CuGaI4 (I-4); DFT (r2SCAN); volume: 37.9 Å³/atom; vs observed: volume = 35.91 Å³/atom (diffraction)
lithium thorium telluride (LiTh2Te3) (R-3m); r2SCAN+rVV10; volume: 30.2 Å³/atom